Calculated properties

Calculations on Mn3Si [Pm-3n] with PBEsol yield a volume of 10.6 Å³/atom. In experiments on Mn3Si (Fm-3m), the volume is 11.71 Å³/atom (diffraction).
Calculations on La2CdPbO4Br2 [Amm2] with MACE-MPA-0 (machine-learned potential) yield a volume of 22.8 Å³/atom.
Calculations on tetragonal InAlLi2Se4 [I-4, No. 82] with LDA yield a volume of 23.5 Å³/atom.
With SevenNet-0 (machine-learned potential), we obtain for monoclinic GaAl3Fe2 [C2, No. 5] a volume of 13.0 Å³/atom.
With vdW-DF2, we obtain for Sn5S2Te3 [Cm] (+2% biaxial strain in the (001) plane) (remark: doubtful: it relaxed to a cell whose proportions differ from the given one's by over 8%) a volume of 35.7 Å³/atom.
Calculations on tetragonal RhIrCr2 [P4/mmm, No. 123] with PET-OMat-S (machine-learned potential) yield a volume of 13.0 Å³/atom.
Calculations on wurtzite CdS [P6_3mc, No. 186] (+1.5% equibiaxial strain in (0001)) with LDA yield a volume of 24.4 Å³/atom. Measurements on unstrained CdS (P63mc) find a volume of 25.12 Å³/atom (diffraction).
Calculations on trigonal In4P2AsSb [P3m1, No. 156] (-2% equibiaxial strain in (0001)) with vdW-DF2 yield a volume of 31.3 Å³/atom.
With r2SCAN, we obtain for Cu2HgGeS2Te2 [Fmm2] a volume of 24.2 Å³/atom.
With PBEsol, we obtain for cubic SnRhZr6 [Pm-3, No. 200] a volume of 20.3 Å³/atom.
Calculations on orthorhombic Pd2W [Immm, No. 71] (+2% equibiaxial strain in (001)) with EAM (force field) yield a volume of 16.4 Å³/atom.
Calculations on rhombohedral AlGa4BN6 [R3, No. 146] (at a pressure of 6 GPa) with r²SCAN+D4 yield a volume of 9.8 Å³/atom.